Pd10ZnIn (space group C2/m) | hybrid DFT (HSE06) | computed band gap 0.00 eV
monoclinic CoBr3 (cobalt bromide) (space group C2/m, No. 12) | DFT (r2SCAN) | computed band gap 1.32 eV
cubic Ba2AuSb (barium gold antimonide) (space group Fm-3m, No. 225), +1.5% biaxial strain in the (001) plane | DFT (r2SCAN) | computed band gap 0.86 eV
trigonal MgBe5S2Te4 (space group P3m1, No. 156), +3% uniaxial strain along [0001], other dimensions held | PBEsol+D3(BJ) | computed band gap 0.26 eV
trigonal ordered Sn0.25Si0.75 (space group P3m1, No. 156), +1.5% biaxial strain in the (0001) plane | B1WC | computed band gap 0.66 eV
orthorhombic GaAl2P3 (gallium aluminum phosphide) (space group Imm2, No. 44) | DFT-PBEsol | computed band gap 1.46 eV
tetragonal CaMo2O4 (calcium molybdenum oxide) (space group I4_1/amd, No. 141), +3.6% uniaxial strain along [100], other dimensions held | hybrid DFT (HSE06) | computed band gap 2.17 eV
monoclinic Al-Cu compound Al2Cu (space group C2/c, No. 15) | HSE12 | computed band gap 0.00 eV [observed: Al2Cu (Al2Cu type, I4/mcm): band gap = 0 eV (a metal, no gap)]
orthorhombic ordered In0.25Al0.75P (space group Amm2, No. 38), at 3 GPa | DFT (LDA) | computed band gap 1.16 eV
tetragonal VTaSi (vanadium tantalum silicide) (space group P4/nmm, No. 129) | DFT (r2SCAN) | computed band gap 0.00 eV
tetragonal GeSi5 (space group I-4m2, No. 119), -1.6% uniaxial strain along [001] | B1WC | computed band gap 1.00 eV
In4BiSb3 (space group I4mm) | vdW-DF-cx (remark: doubtful: it relaxed to a cell whose proportions differ from the given one's by over 8%) | computed band gap 0.00 eV
tetragonal Cu4O3 (copper oxide) (space group I4_1/amd, No. 141) | DFT-PBEsol | computed band gap 0.00 eV [observed: Cu4O3 (I41/amd): band gap = 1.34 eV (film, UV-visible transmission)]
tetragonal Cr-Fe-Co-Al compound Cr2FeCoAl8 (space group I4/mmm, No. 139) | PBEsol+DMFT (remark: not the ground state) | computed band gap 0.00 eV
rhombohedral ScGa2AlO6 (scandium gallium aluminum oxide) (space group R-3, No. 148) | hybrid DFT (HSE06) | computed band gap 5.66 eV
tetragonal Sc-Rh-Ni compound ScRh2Ni (space group P4/mmm, No. 123) | DFT (r2SCAN) | computed band gap 0.00 eV